DFT results

Q: What does DFT-PBEsol give for Ag2SO3 [P21/c]?
A: The volume is 14.3 Å³ per atom.
Experiment gives Ag2SO3 (P21/c) a volume of 14.69 Å³/atom (diffraction).

Task: estimate the PET-OMAD-S (machine-learned potential) result for LaY₃S₆ [P2₁/m].
Answer: volume 23.4 Å³ per atom

Task: estimate the hybrid DFT (HSE06) result for Ba2CaAl2P4 [C2/m].
Answer: volume 25.0 Å³ per atom

Q: What does DFT (r2SCAN) give for CsInVCl₆ [P312] (remark: not the ground state)?
A: The volume is 32.3 Å³ per atom.

Task: estimate the PET-OMat-S (machine-learned potential) result for NbWAl₆ [C2/m].
Answer: volume 15.6 Å³ per atom

Task: estimate the SevenNet-l3i5 (machine-learned potential) result for Mg₂HfPt₃ [P3̄m1].
Answer: volume 17.2 Å³ per atom

Task: estimate the PET-OMAD-S (machine-learned potential) result for Sc₈RuCu₂ [C2/m].
Answer: volume 19.5 Å³ per atom

Task: estimate the PET-OMat-S (machine-learned potential) result for K2NiF4-type dicalcium silicate.
Answer: volume 10.9 Å³ per atom
Experimentally, Ca2SiO4 (P21/c) has a volume of 12.32 Å³/atom (diffraction).

Q: What does SevenNet-0 (machine-learned potential) give for ZrAuIn₂ [P4/mmm]?
A: The volume is 21.4 Å³ per atom.

Task: estimate the hybrid DFT (HSE06) result for TaVSi2As2 [P4mm].
Answer: volume 15.0 Å³ per atom

Q: What does DFT (r2SCAN) give for ferroelectric lithium niobate?
A: The volume is 10.6 Å³ per atom.
Experiment gives it a volume of 10.55 Å³/atom (diffraction).

Q: What does PET-MAD-S 1.6 (machine-learned potential) give for indium(I) sulfide [P2₁/m]?
A: The volume is 24.8 Å³ per atom.